As2SiTe4 [R-3m, No. 166] was studied in rev-vdW-DF2, where its total magnetic moment per atom equals 0.00 μB per atom. Within DFT (r2SCAN), Ag2EuLiP2 [P-3m1, No. 164] is found to have a G of 31 GPa and an elastic modulus of 80 GPa. Within the RPA on formation and cohesion (on r2SCAN's orbitals), BiLaSn [Cmcm, No. 63] (remark: from white Sn) is found to have a RPA formation energy of -0.83 eV/atom. Within DFT (r2SCAN), MnP2W [P63/mmc, No. 194] is found to have a G of 120 GPa and an elastic modulus of 284 GPa. GeSe2Sr [Pmc21, No. 26] was studied in the study of doping limits (r2SCAN+rVV10, against HSE06's band edges), where its n-type Fermi-level pinning position below the conduction band edge equals -0.16 eV, its p-type Fermi-level pinning energy above the valence-band maximum equals -0.10 eV and its lower of the n-type and p-type doping limits equals -0.16 eV. CrReTa2 [Fm-3m, No. 225] was studied in DFT (r2SCAN) (remark: the magnetic order is undecided), where its total magnetic moment per atom equals 0.18 μB per atom. Within r2SCAN+rVV10, the (100) surface of InBF4 [Pnma] (remark: perhaps lowered by a distortion) is found to have a surface formation energy of 0.20 J m-2. Co16Ge7MgO32 [Cm, No. 8] was studied in hybrid DFT (HSE06), where its volume per atom equals 10.3 Å³/atom. Cd4BeTe5 [I-4] was studied in DFT (r2SCAN), where its B0 equals 43 GPa. The neutral selenium vacancy (V_Se) in PbSe3Te [Pnma, No. 62] was studied in r2SCAN+rVV10, where its change in total cell magnetization due to one vacancy equals 0.00 μ_B. Ag3P2S8Y [C2/c, No. 15] was studied in r2SCAN+rVV10, where its G equals 12 GPa and its elastic modulus equals 33 GPa. La2AlS [Cmcm] was studied in DFT (r2SCAN), where its crystal density equals 5.03 g/cm^3, its energy relative to competing phases equals 63 meV per atom, its E_coh per atom equals 4.99 eV/atom and its density of states at the Fermi level equals 0.70 per eV per atom. Within r2SCAN+D4, 3R-CS2Ta2 is found to have a B0 of 70 GPa. Within r2SCAN+rVV10, the (110) AgInS4Sn surface [Imma, No. 74] is found to have a surface formation energy of 0.56 J m-2. Within DFT (r2SCAN), CdHgTe2 [I-42d, No. 122] is found to have a crystal density of 6.67 g/cm^3, an energy relative to competing phases of 5 meV per atom and an E_coh per atom of 1.90 eV/atom. double perovskite BiLuO6Sr2 was studied in hybrid DFT (HSE06), where its theoretical minimum vertical gap between the valence and conduction bands equals 3.97 eV. Within hybrid DFT (HSE06), CuInS4Sn [Imma, No. 74] is found to have a theoretical minimum vertical gap between the valence and conduction bands of 1.53 eV and a theoretical energy gap including spin-orbit interaction of 1.33 eV. When CuInS4Sn (I-4) is measured, the band gap is 1.4 eV (nanostructure, UV-vis absorption). When CuInS4Sn (alloy, Fd-3m) is measured, the band gap is 1.58 eV (80 K, photoluminescence). The (116) surface of CdI2 [I-42d] was studied in r2SCAN+rVV10, where its surface formation energy equals 0.30 J m-2. Within r2SCAN+rVV10, HLiS [Pcca, No. 54] is found to have a crystal density of 1.44 g/cm^3, an energy relative to competing phases of -27 meV per atom and an E_coh per atom of 3.21 eV/atom. Experimentally, HLiS (P42/mmc) has a density of 1.38 g/cm³. Within DFT (r2SCAN), Ca2Cu3 [Cmce, No. 64] is found to have a volume per atom of 19.7 Å³/atom. Ac3N2 [R-3m, No. 166] was studied in DFT (r2SCAN), where its volume per atom equals 26.3 Å³/atom. the (211) NbZn surface [Fd-3m, No. 227] was studied in DFT (r2SCAN), where its surface formation energy equals 1.88 J m-2. Within DFT (r2SCAN), the (01-18) La4STe3 surface [R-3m, No. 166] is found to have a r2SCAN molecular adsorption energy of H2O of -0.71 eV. Within DFT (r2SCAN), the neutral lanthanum vacancy (V_La) in La4Rh3Si [Pmm2, No. 25] is found to have a change in total cell magnetization due to one vacancy of 0.61 μ_B. Within r2SCAN+rVV10, Se4Ti3 [P63/m, No. 176] is found to have an A({0001})/A_total from the Wulff construction of 0.0 %. Within r2SCAN+rVV10, beta-As2Te3 [R-3m, No. 166] is found to have a B0 of 34 GPa. Experiment gives As2Te3 (R-3m) a bulk modulus of 37 GPa (295 K, synchrotron powder XRD in a diamond anvil cell). Within DFT (r2SCAN), In16O21(BO3) [P1] (no spin) is found to have a volume per atom of 13.3 Å³/atom. Within r2SCAN+rVV10, Mo3N2 [R-3m, No. 166] is found to have a crystal density of 9.42 g/cm^3, an energy relative to competing phases of 12 meV per atom, an E_coh per atom of 6.00 eV/atom and a density of states at the Fermi level of 0.51 per eV per atom. Within r2SCAN+rVV10, InSbSe2 [R-3m, No. 166] is found to have an enthalpy of formation of -0.32 eV/atom. Within DFT (r2SCAN), MnPt5Ge [P4/mmm] is found to have a crystal density of 16.66 g/cm^3, an energy relative to competing phases of 0 meV per atom, an E_coh per atom of 5.55 eV/atom and a density of states at the Fermi level of 0.54 per eV per atom. Within the study of a defect in DD-RSH-CAM (with r2SCAN's lattice and size correction), silicon on the oxygen site (Si_O) in Ba6OSi2 [P21/c, No. 14] is found to have a min(ET − EV, EC − ET) for the deepest defect level in DD-RSH-CAM of 0.09 eV. Within hybrid DFT (HSE06), SrPO3F [P21/c] is found to have a volume per atom of 13.9 Å³/atom.